Calculated properties

| crystal | space group | system | functional | calculated band gap [eV] | measured |
|---|---|---|---|---|---|
| ScAlO3 | R3c | (11-20) surface, 5.1 Å film | DFT (PBE) | 3.79 | - |
| ε-Hf₃N₂ (112̄0) surface | - | d_slab = 8.0 Å | rev-vdW-DF2 | 0.00 | - |
| NiCuBaAs₂ | I4̄m2, #119 | - | DFT-LDA | 0.00 | - |
| ordered PtS₀.₅Se₁.₅ | P2/m, #10 | - | MS2 | 0.00 | - |
| ordered InSe₀.₅S₀.₅ | P6₃mc, #186 | sheet, 1L nanosheet | PBEsol+D3(BJ) | 1.66 | - |
| tetragonal rutile SnO₂ | - | - | r2SCAN meta-GGA | 1.77 | band gap 3.5 eV (n-type electrode) |
| C | Fd-3m | - | DFT (PBE) | 4.14 | band gap 5.5 eV (diamond, bulk) |
| Cs2YAgF6 | Fm-3m | (110) surface, 6.6 Å film | DFT (PBE) | 3.06 | - |
| α-GeTe (112̄0) surface | R3m, #160 | d_slab = 10.4 Å | HSE06 hybrid DFT | 0.77 | bulk GeTe (R3m): optical gap 0.8 eV (crystalline, approximate absorption edge, probably Burstein-shifted above the true gap) |
| BiSb₃Se₂Te₄ | Pm, #6 | - | HSE06 hybrid DFT | 0.76 | - |
| monoclinic KO3Cl | P21/m | (010) surface, 14.0 Å film | HSE06@PBE | 6.85 | bulk KO3Cl (P21/m): band gap 8.0 eV (reflection and photoemission yield spectra) |
| SnCdS₂ | R3m, #160 | sheet, 1L nanosheet | PBE+D3(BJ) | 0.91 | - |